PBEsol gives In3GaP2Sb2 in C2 a v_L (polycrystal) of 4.207 km s⁻¹, a transverse wave speed c_T in a polycrystalline solid of 2.318 km s⁻¹ and a Debye temperature Θ_D from the average sound velocity of 253.1 K. BEEF-vdW gives In4GaPAs4 in Imm2 ([010] axis strained uniaxially by -2.4%) a V/N of 27.9 Å³ per atom. PBEsol gives CsAcTeSe in R3m ([11-20] axis strained uniaxially by -0.5%) a theoretical direct band gap of 2.117 eV. mBEEF gives Y4ZnGe3 in P4/mmm a density of electronic states g(E) within roughly 0.2 eV on either side of the Fermi level of 0.689 states/eV per atom. r2SCAN+rVV10 gives RbInO2 in R-3m ([0001] axis strained uniaxially by +1.5%) a V/N of 15.6 Å³ per atom. r2SCAN gives rock-salt HfN in Fm-3m a cell parameter a of 4.526 angstrom, a ρ of 13.79 g/cm^3, an average nearest-neighbor distance of 2.263 angstrom, a distance from hafnium to the closest atom in its first coordination shell of 2.263 angstrom and a longest Hf bond length in the first coordination shell of 2.263 angstrom. In the lab, it shows a = 4.52 Å (experimental value quoted from Structure Reports) and a density of 14 g/cm³ (theoretical density). PBEsol predicts that Pb2SSe in R-3m has a softest optical mode frequency at q = 0 (negative if unstable) of 54.45 1/cm, an average κ_L at 300 K of 1.762 W/(m K) and a κ_ph(300 K) perpendicular to the c axis of 1.693 W/(m K). r2SCAN gives KGaSe2 in I-42d (remark: without LO-TO splitting) an ω_max(Γ) of 253 1/cm. HSE06 predicts that Sn3CdZn2O6 in P3m1 (remark: doubtful: it includes the strain energy of another functional's geometry) has a formation energy of -1.02 eV/atom. r2SCAN-L gives MgTa2Zr in P4mm (on the lattice of MgHf2Zr) a density of electronic states g(E) within roughly 0.2 eV on either side of the Fermi level of 1.230 states/eV per atom and an average electron speed at the Fermi level of 2.273 10⁵ m/s. r2SCAN gives Al2BAs3 in I-4m2 (+0.75% biaxial strain parallel to (001)) a V/N of 19.9 Å³ per atom. HSE12s+SOC predicts that paratellurite (tellurium dioxide) ([100] axis strained uniaxially by +2.4%) has a theoretical band gap E_g of 4.16 eV. Experimentally, unstrained TeO2 (α, P41212) has an optical gap of 3.75 eV. LDA predicts that sulfur in P3221 ([0001] axis strained uniaxially by -0.75%) (remark: doubtful: it relaxed to a cell whose proportions differ from the given one's by over 8%) has a total energy per atom referenced to zero strain of 0.509 meV atom⁻¹ and a stress along the uniaxial loading direction (positive for tension) of -1.034 GPa. HSE06 gives Co4AlGa2Ge in Pmmm (remark: doubtful) a V/N of 11.8 Å³ per atom. TM predicts that Sc2InAlN4 in Cmmm (remark: doubtful) has an effective mass of electrons of 0.30 m_0. HSE06 gives Au4ZrS4 in I-42m a theoretical direct band gap of 0.821 eV and a harmonic average of the effective mass of holes over crystal directions of 1.275 m_0.